Compound & Symmetry & Case & Functional & Remark & Result & measured \\
\hline
C2NaZr6 & P-3m1, #164 & - & DFT-r2SCAN & - & volume 20.4 Å³ per atom & - \\
brownmillerite-type dicalcium aluminate & - & - & r2SCAN (on a learned potential's structures, which DFT didn't relax again where its forces were small, with any size correction from that potential's own relaxations) & - & migration barrier for interstitial Cu along the easiest path 0.44 eV & - \\
CsN4O2Pa3 & C2/m, #12 & (001) face & r2SCAN+rVV10 & may be polar & surface energy 0.89 J/m² & - \\
CuIn2VSe4 & C2 & - & r2SCAN+rVV10 & - & formation energy -0.51 eV per atom & - \\
Bi3O2S3 & I4/mmm & - & r2SCAN+D4 & - & elongation of the equilibrium shape 1; flatness of the equilibrium shape 1.89; share of the equilibrium shape on its main form of face 47 %; mean surface energy of the equilibrium shape 0.43 J/m²; formation energy of a 5 nm particle -0.750 eV per atom; sphericity of the equilibrium shape 0.84 & - \\
Ba5H30K6Li4Mg5 & R-3m, #166 & - & DFT-r2SCAN & - & net magnetic moment 0.00 μB per atom & - \\
AlLiS4Zn2 & Pc, #7 & - & DFT-r2SCAN & - & net magnetic moment 0.00 μB per atom & - \\
CsMgSiTe3 & P-31m, #162 & (0001) face & DD-RSH-CAM, as a correction to r2SCAN+rVV10 & - & ionisation energy by DD-RSH-CAM 2.44 eV; electron affinity by DD-RSH-CAM -0.56 eV & - \\
strontium pyrotantalate & Fd-3m, #227 & (211) face & DFT-r2SCAN & - & ionization potential 5.20 eV & - \\
H4MnO6P2 & C2/c, #15 & - & r2SCAN+U+rVV10 & - & formation energy -1.67 eV per atom & - \\
BiLa3MgO4 & I4mm, #107 & - & HSE06 with spin-orbit coupling & - & excess of the least direct gap over the band gap by HSE06 with spin-orbit coupling 0.02 eV; narrowing of HSE06's band gap by spin-orbit coupling 0.53 eV & - \\
CuLiTe & F-43m, #216 & substitutional Sb on the Te site & the study of a defect (r2SCAN+rVV10, against HSE06's band edges) & - & defect's formation energy in mid-gap, under the growth that favours it 0.47 eV & - \\
Hg2Ti & I4/mmm, #139 & - & DFT-r2SCAN & - & computed band gap 0.00 eV & - \\
Ge3Se5 & P-3m1, #164 & - & DFT-PBEsol & - & density 5.79 g/cm³; energy above competing phases 38 meV/atom; states at Fermi level 0.36 per eV per atom & - \\
LiN3Ti2 & C2/m, #12 & - & DFT-HSE06 & - & net magnetic moment 0.00 μB per atom & - \\
AgMg8Cd7Te16 & P1 & (100) surface & the study of adsorption in BEEF-vdW (on RPBE's structures) & - & spread of the adsorption energy of Cl over BEEF-vdW's ensemble 0.19 eV & - \\
MoS4W & P-6m2, #187 & - & DFT-HSE06 & - & computed band gap 1.35 eV & MoS4W (alloy, P63/mmc): band gap 1.4 eV (photoluminescence at ambient conditions) \\
BCu4Ga3Te8 & C2, #5 & H at an interstitial site & r2SCAN+rVV10, against HSE06's band edges & - & defect's donor level, below the conduction-band bottom 1.00 eV; defect's acceptor level, above the valence-band top 0.51 eV; defect's deepest level, from the nearer band edge 0.51 eV; formation energy of interstitial H⁺ at the valence-band top 1.49 eV & - \\
AlN3Sc4 & Cmcm, #63 & - & DFT-r2SCAN & - & formation energy -1.73 eV per atom & - \\
O5OsRb2 & Pnma, #62 & - & DFT-r2SCAN & - & formation energy -1.49 eV per atom & - \\
As32Ge13Pb2Si2Zn15 & P-4, #81 & - & DFT-HSE06 & - & formation energy -0.18 eV per atom & - \\
N3O13Ta7 & R3m, #160 & (11-23) face & DFT-r2SCAN & - & surface energy 0.59 J/m² & - \\
BiCaMoNaO6 & P2_1, #4 & - & DFT-r2SCAN & - & depth of the self-trapped electron's level 2.20 eV; electron self-trapping energy 1.06 eV; self-trapping energy of an electron on a metal or metalloid 1.06 eV & - \\
RuSn4Te2 & P-3m1, #164 & (0001) face & DFT-r2SCAN & - & work function 4.71 eV & - \\
La5Si3 & I4/mcm & (112) surface & DFT-r2SCAN & - & surface energy 0.87 J/m² & - \\
O20Sc7W3 & P2/c, #13 & element: O & r2SCAN+U & - & energy of a vacancy of O in a face 1.32 eV & - \\
BiCu2O3 & P2_1/m, #11 & (001) face & r2SCAN+U+rVV10 & - & ionization potential 4.52 eV & - \\
I2TeZr2 & P6_3/mmc, #194 & - & rev-vdW-DF2 & - & volume 28.0 Å³ per atom & - \\
BaMn2O5Sr & Pbam, #55 & - & r2SCAN+U & - & computed least direct gap 1.86 eV & - \\
manganese metasilicate clinopyroxene & - & (010) face & r2SCAN+U & - & surface energy 0.91 J/m² & - \\
B30Ca5Si4 & Pmma, #51 & - & DFT-r2SCAN & - & shear modulus 78 GPa; Young's modulus 197 GPa & - \\
Gd2MoO6 & C2/c & - & DFT-r2SCAN & the magnetic order is undecided & largest atomic moment 6.85 μB; magnetisation 0.00 T; lead of parallel spins over the best other order -2 meV per magnetic atom & - \\